Computed values

compound & symmetry & functional & remark & result & expt. \\
\hline
TiCuIn2 & P4/mmm, #123 & r2SCAN & - & reflectance at 450 nm 42 %; reflectance at 550 nm 48 %; reflectance at 633 nm 47 %; reflectance at 650 nm 46 % & - \\
CaGa2TeO6 & C2/c, #15 & r2SCAN & - & average Bader charge of Ca 1.61 e; average Bader charge of Ga 1.95 e; average Bader charge of Te 2.43 e; average Bader charge of O -1.32 e & - \\
Tl2BiW3O12 & R-3m, #166 & r2SCAN & - & atomic volume 16.1 Å3/atom & - \\
Zr2Pd3In & P-3m1, #164 & r2SCAN & - & real part of the dielectric function at 633 nm -0.71; imaginary dielectric function ε_2(633 nm) 12 & - \\
NbBO4 & I-4 & r2SCAN & - & m_e* 3.40 m_0 & - \\
Cu2Sb2S5 & C2/m & r²SCAN+rVV10 & - & reflectance at 450 nm 36 %; reflectance at 550 nm 32 %; reflectance at 633 nm 30 %; reflectance at 650 nm 30 % & - \\
Sr2Pd4AlGe3 & P-4m2, #115 & r2SCAN & - & atomic volume 19.7 Å3/atom & - \\
Ba2NiSi3 & P-62m, #189 & r2SCAN & - & interband ε_2 at 0.5 eV 21; interband ε_2 at 0.75 eV 20; interband ε_2 at 1 eV 12; interband ε_2 at 1.25 eV 16; interband ε_2 at 1.5 eV 12; interband ε_2 at 2 eV 7.9 & - \\
Y2Ir4AlSn3 & P-4m2, #115 & r2SCAN & metallic, and in good metals electrons carry most of the heat & Pugh ratio (K/G) 7.51; longitudinal speed of sound 3.98 km s⁻¹; transverse sound velocity 1.34 km s⁻¹; average elastic wave velocity v_m 1.52 km s⁻¹; Debye temperature 166 K; κ_L,min 0.50 W/(m·K) & - \\
Fr2NaAsO4 & P21/m & r²SCAN + spin-orbit coupling & - & bandgap (r2SCAN, SOC included) 4.13 eV & - \\
neptunium diboride & P6/mmm, #191 & r2SCAN & - & real part of the dielectric function at 633 nm 1.0; imaginary dielectric function ε_2(633 nm) 27 & - \\
Y3Pd4As4 & Immm, #71 & r2SCAN & - & ω_p 2.77 eV; root-mean-square Fermi velocity 4.55 ×10⁵ m/s; figure of merit ρ_0λ 30.9 ×10⁻¹⁶ Ω m²; plasma frequency along the direction where it is lowest 1.92 eV; ω_p,max 3.13 eV; ρ_0λ along the best axis 24.4 ×10⁻¹⁶ Ω m² & - \\
C36H30As2N2O4Pd & P-1, #2 & HSE06 & - & calculated E_g 3.83 eV & - \\
C4H5O3F3 & P-1 & r²SCAN+rVV10 & - & atomic volume 9.3 Å3/atom & volume = 9.98 Å³/atom (100 K, diffraction) \\
BaPd9Ge2 & I41/amd, #141 & r2SCAN & - & interband ε_2 at 3 eV 12; interband ε_2 at 5 eV 4.3 & - \\
Pd2Pt8Sb & C2/m & r2SCAN & - & volume-normalized absorption cross section of a small nanosphere in water (400–700 nm) 14 μm²/μm³; volume-normalized absorption cross section of a small nanosphere in water (700–1350 nm) 2.9 μm²/μm³ & - \\